{"compound": "InScPt2Ga2", "space_group": "P-3m1", "system": "at 7.5 gigapascals", "method": "PBEsol", "cell volume per atom [A^3/atom]": 16.1}
{"compound": "TaNb3S8", "space_group": "Imm2", "system": "at 4.5 GPa", "method": "r2SCAN+D3(BJ)", "cell volume per atom [A^3/atom]": 17.7}
{"compound": "Li2SrGeSe4", "space_group": "I-42m", "method": "SCAN", "cell volume per atom [A^3/atom]": 24.2}
{"compound": "RuCoNi2Si8", "space_group": "R-3m", "system": "at 6 gigapascals", "method": "r2SCAN", "cell volume per atom [A^3/atom]": 12.9}
{"compound": "ordered Ga0.5Al0.5P", "space_group": "Cm", "method": "r2SCAN", "cell volume per atom [A^3/atom]": 20.4}
{"compound": "ScZrFeGe2", "space_group": "C2/m", "method": "PBEsol", "cell volume per atom [A^3/atom]": 16.5}
{"compound": "Pt2Zn4GaSi", "space_group": "P-6", "method": "PET-MAD-S 1.6 (machine-learned potential)", "cell volume per atom [A^3/atom]": 15.3}
{"compound": "C6H9GaF3NO", "space_group": "P21/c", "method": "SevenNet-l3i5+D3(BJ) (machine-learned potential)", "cell volume per atom [A^3/atom]": 9.7}
{"compound": "Y4TiSb5", "space_group": "I4/m", "method": "MACE-MPA-0 (machine-learned potential)", "cell volume per atom [A^3/atom]": 28.2}
{"compound": "Zr2FeCo", "space_group": "P4/mmm", "method": "PBEsol", "cell volume per atom [A^3/atom]": 15.4}
{"compound": "CrPtPdNi", "space_group": "P2/m", "system": "biaxially strained by +0.8% in the (010) plane", "method": "PBEsol", "cell volume per atom [A^3/atom]": 13.4}
{"compound": "Ta2CrFe", "space_group": "Pm-3m", "method": "MACE-MPA-0 (machine-learned potential)", "cell volume per atom [A^3/atom]": 14.5}
{"compound": "TiNiSi-type TiPtGe", "method": "PET-OMat-S (machine-learned potential)", "cell volume per atom [A^3/atom]": 15.8}
{"compound": "ZrHg2Sb", "space_group": "I-4m2", "system": "-2.4% biaxial strain in the (001) plane", "method": "PBEsol", "cell volume per atom [A^3/atom]": 21.1}
{"compound": "Ga3Cu3SeS5", "space_group": "P31m", "method": "PBEsol", "cell volume per atom [A^3/atom]": 17.1}
{"compound": "BaTaO3", "space_group": "Pm-3m", "method": "HSE06", "cell volume per atom [A^3/atom]": 13.6}
{"compound": "Cs3RbK2Sb2", "space_group": "P3m1", "method": "HSE06", "cell volume per atom [A^3/atom]": 50.4}
{"compound": "CoCu15", "space_group": "P-6m2", "method": "PBEsol", "cell volume per atom [A^3/atom]": 11.3}
{"compound": "orthorhombic YNiO3 perovskite", "method": "PBEsol", "cell volume per atom [A^3/atom]": 10.3}
{"compound": "KZnP", "space_group": "P-6m2", "method": "r2SCAN", "cell volume per atom [A^3/atom]": 24.3, "observed": "KZnP (P63/mmc): volume 24.48 Å³/atom (diffraction)"}
{"compound": "Fe2Se3", "space_group": "R-3c", "method": "PBEsol", "cell volume per atom [A^3/atom]": 15.6}
{"compound": "ScAuPd4", "space_group": "F-43m", "method": "MS0", "cell volume per atom [A^3/atom]": 16.2}
{"compound": "TeS2", "space_group": "P212121", "method": "rev-vdW-DF2", "cell volume per atom [A^3/atom]": 27.2}
{"compound": "RuO2", "space_group": "P42/mnm", "method": "GFN1-xTB (tight binding)", "cell volume per atom [A^3/atom]": 10.5, "observed": "volume 10.46 Å³/atom (diffraction)"}